cubic lithium bismuthide by PBEsol => density ρ 5.202 g cm⁻³, mean NN distance 2.877 Å, lattice constant a 6.645 Å, average distance from the Li site to its 8 nearest neighbors 2.877 Å [observed: density 5.03 g/cm³ (X-ray density), a = 6.708 Å (cubic)]
ordered GaP₀.₆₂₅As₀.₂₅Sb₀.₁₂₅ (space group R3m) by PBEsol => density ρ 4.708 g cm⁻³, mean NN distance 2.381 Å, lattice constant a 3.942 Å, lattice constant c 77.39 Å, average distance from the Ga site to its 4 nearest neighbors 2.417 Å
WP (space group I41md) by PBEsol => density ρ 12.47 g cm⁻³, mean NN distance 2.448 Å, lattice constant a 3.211 Å, lattice constant c 11.10 Å, average distance from the W site to its 6 nearest neighbors 2.451 Å [observed: WP (Pnma): density 12.365 g/cm³ (X-ray)]
Ti3SSe5 (space group P3m1) by PBE+D3(BJ) => density ρ 5.243 g cm⁻³, mean NN distance 2.511 Å, lattice constant a 3.458 Å, lattice constant c 17.44 Å, average distance from the Ti site to its 6 nearest neighbors 2.519 Å
ordered AuGaSe₁.₅Te₀.₂₅S₀.₂₅ (space group Amm2) by PBE => density ρ 4.627 g cm⁻³, mean NN distance 2.445 Å, lattice constant a 6.313 Å, length of lattice vector b 11.44 Å, lattice constant c 16.90 Å, average distance from the Au site to its 10 nearest neighbors 3.255 Å
ordered Sn₀.₅Ge₀.₅ (space group P6₃/mmc) by LDA => density ρ 6.914 g cm⁻³, mean NN distance 2.849 Å, lattice constant a 3.895 Å, lattice constant c 6.993 Å, min. NN distance for Sn 2.849 Å
YRbS₂ (space group R3̄m) by PBE => density ρ 3.584 g cm⁻³, mean NN distance 2.916 Å, lattice constant a 4.077 Å, lattice constant c 23.03 Å, average distance from the Rb site to its 6 nearest neighbors 3.338 Å [observed: a = 4.044, c = 22.827 Å (302 K, diffraction)]
H₃AlS₃ (space group P2₁2₁2₁) by PBE => density ρ 2.068 g cm⁻³, mean NN distance 1.527 Å, lattice constant a 6.565 Å, length of lattice vector b 6.582 Å, lattice constant c 9.380 Å, d_avg (S site to first-shell neighbours) 1.378 Å
AlYScN₃ (space group I4mm) by PBE => density ρ 4.676 g cm⁻³, mean NN distance 2.069 Å, lattice constant a 3.267 Å, lattice constant c 13.50 Å, average distance from the Y site to its 6 nearest neighbors 2.335 Å
ordered In₀.₅Ga₀.₅N (space group R3̄m) by PBE => density ρ 7.738 g cm⁻³, mean NN distance 2.230 Å, lattice constant a 3.179 Å, lattice constant c 31.28 Å, average distance from the Ga site to its 6 nearest neighbors 2.192 Å
Rh₃Si₂Se₂ (space group R3̄m) by r²SCAN => density ρ 7.676 g cm⁻³, mean NN distance 2.443 Å, lattice constant a 5.516 Å, lattice constant c 12.88 Å, d_avg (Si site to first-shell neighbours) 2.688 Å
WTeO6 (space group Pmmn) by rev-vdW-DF2 => density ρ 6.931 g cm⁻³, mean NN distance 1.867 Å, lattice constant a 3.776 Å, length of lattice vector b 3.798 Å, lattice constant c 13.61 Å, average distance from the W site to its 5 nearest neighbors 1.892 Å
ordered HgS₀.₄Se₀.₂Te₀.₄ (space group I4mm) by PBE => density ρ 9.143 g cm⁻³, mean NN distance 2.799 Å, lattice constant a 4.172 Å, lattice constant c 29.25 Å, d_avg (Hg site to first-shell neighbours) 2.927 Å
Zn₂Cd₅O₇ (space group C2/m) by PBEsol => density ρ 7.955 g cm⁻³, mean NN distance 2.187 Å, lattice constant a 10.12 Å, length of lattice vector b 4.617 Å, lattice constant c 7.266 Å, β angle of the conventional unit cell 98.03 deg
KV2O5 (space group Pmmn) by PBEsol => density ρ 3.210 g cm⁻³, mean NN distance 1.852 Å, lattice constant a 3.635 Å, length of lattice vector b 11.15 Å, lattice constant c 5.643 Å, average distance from the K site to its 8 nearest neighbors 2.795 Å
Ga₂PtLi (space group Fm3̄m) by PBEsol (remark: doubtful) => density ρ 9.967 g cm⁻³
ordered AgGaSe₁.₅Te₀.₅ (space group P3m1) by PBE+D3(BJ) => density ρ 6.123 g cm⁻³, mean NN distance 2.543 Å, lattice constant a 3.755 Å, lattice constant c 15.99 Å, average distance from the Ag site to its 4 nearest neighbors 2.629 Å
LuS₂ (space group P4/nmm) by PBEsol => density ρ 7.327 g cm⁻³, mean NN distance 2.720 Å, lattice constant a 3.748 Å, lattice constant c 7.716 Å, average distance from the Lu site to its 9 nearest neighbors 2.782 Å
Fe₂Ba₃O₆ (space group I4/mmm) by LDA => density ρ 6.396 g cm⁻³, mean NN distance 2.149 Å, lattice constant a 3.886 Å, lattice constant c 21.30 Å, d_avg (Ba site to first-shell neighbours) 2.744 Å
wurtzite zinc(II) selenide (space group P6₃mc) by PBEsol => density ρ 5.372 g cm⁻³, mean NN distance 2.437 Å, lattice constant a 3.973 Å, lattice constant c 6.528 Å, average distance from the Se site to its 4 nearest neighbors 2.438 Å [observed: density 5.266 g/cm³ (wurtzite), a = 3.98, c = 6.53 Å (wurtzite)]
CaCNBi (space group R3m) by PBEsol => density ρ 4.953 g cm⁻³, mean NN distance 1.762 Å, lattice constant a 4.281 Å, lattice constant c 17.43 Å, d_avg (Bi site to first-shell neighbours) 2.050 Å
SnCdO₂ (space group I4mm) by PBEsol => density ρ 6.069 g cm⁻³, mean NN distance 2.167 Å, lattice constant a 3.864 Å, lattice constant c 9.642 Å, average distance from the Cd site to its 4 nearest neighbors 2.277 Å
Sc3Y2N5 (space group I4/mmm) by PBEsol => density ρ 5.070 g cm⁻³, mean NN distance 2.259 Å, lattice constant a 3.292 Å, lattice constant c 23.14 Å, average distance from the Y site to its 6 nearest neighbors 2.338 Å
MgCaAsBr (space group Pmm2), external pressure of 2 GPa by PBE => density ρ 3.719 g cm⁻³, mean NN distance 2.743 Å, minimum distance from Ca to its nearest neighbors 2.743 Å, maximum first-shell Ca–neighbour separation r_max 2.987 Å, volume strain ε_V -26.99 %